compound	space group	theory	density [g/cm³]	mean distance to the nearest neighbour [Å]	lattice constant a [Å]	lattice constant c [Å]	mean distance from the Sn site to its 6 nearest neighbours [Å]	measured
Ruddlesden-Popper Ba2SnO4	I4/mmm	r2SCAN	6.597	2.235	4.159	13.31	2.075	a = 4.146, c = 13.29 Å (powder X-ray diffraction); Ba2SnO4 (I4/mmm): density = 6.4 g/cm³ (nanostructure, experimental, nanocrystalline powder, hydrostatic in toluene)